Mg₂CuGaSe₄ in I4̄2m, +2.4% [110] uniaxial strain by DFT-HSE06 → calculated band gap E_g 2.16 eV
RhCu3 in I4/mmm by DFT-HSE06 → calculated band gap E_g 0.00 eV
CdZn3Se4 in P-43m, on the lattice of MgZn3Se4 by DD-r2SCANH → calculated band gap E_g 2.42 eV [expt.: CdZn3Se4 (alloy, F-43m): band gap = 2.46 eV (film, 15 K, photoluminescence)]
TlCu₃S₂ in C2/m by DFT-r2SCAN → calculated band gap E_g 0.55 eV
WNi₃Zn₂ in P4/mmm by TPSS → calculated band gap E_g 0.00 eV
Cd4ZnSeTe4 in I-4m2 by r2SCAN0 → calculated band gap E_g 2.36 eV
AlBN₂ in R3m by DFT-PBEsol → calculated band gap E_g 3.01 eV
PdAuIn2 in P-3m1, +3% biaxial strain in the (0001) plane by DFT-r2SCAN → calculated band gap E_g 0.00 eV
YbHgSn in P6₃mc, +2% isotropic strain within the (0001) plane by r2SCAN+SOC → calculated band gap E_g 0.00 eV
In₂BP₃ in I4̄m2 by PBE0 → calculated band gap E_g 1.76 eV
InGaBP₃ in P3m1, -2% [0001] uniaxial strain by DFT-HSE06 → calculated band gap E_g 0.86 eV
Nb₂PdSi₂ in Immm, -0.75% [100] uniaxial strain by HSE12s → calculated band gap E_g 0.00 eV
YLaO₃ in R32 by DD-RSH-CAM → calculated band gap E_g 6.61 eV
Hg₆MgS₂Se₅ in R3m by vdW-DF-cx → calculated band gap E_g 0.00 eV
4H-ZnS, +2.4% isotropic strain within the (0001) plane by DFT-HSE06 → calculated band gap E_g 3.27 eV [expt.: unstrained ZnS (4H, P63mc): band gap = 3.85 eV]
TiWIrAl₃ in Amm2 by DFT-HSE06 → calculated band gap E_g 0.00 eV
LaAuGa6 in P4/mmm, at 15 GPa by HSE12s → calculated band gap E_g 0.00 eV
Cu₂SiO₃ in Cmc2₁, +1.6% isotropic strain within the (100) plane by HSE06+D3(BJ) → calculated band gap E_g 2.72 eV
BaFeRhP₂ in I4̄m2 by DFT-HSE06 → calculated band gap E_g 0.00 eV
BaZrIr in P4/nmm by r2SCAN+SOC → calculated band gap E_g 0.00 eV
InAl₂P₂Sb in I4̄m2 by DFT-HSE06 → calculated band gap E_g 1.65 eV
Sc₃Ga₂N₅ in C2/m, constrained to the Sc₃In₂N₅ lattice by r2SCAN-L → calculated band gap E_g 1.32 eV
Tl₃VS₄ in I4̄3m by DFT (LDA) → calculated band gap E_g 1.74 eV [expt.: band gap = 1.76 eV (cubic, photoconductivity)]
BeCu₂SnTe₄ in I4̄ by DFT-r2SCAN → calculated band gap E_g 0.25 eV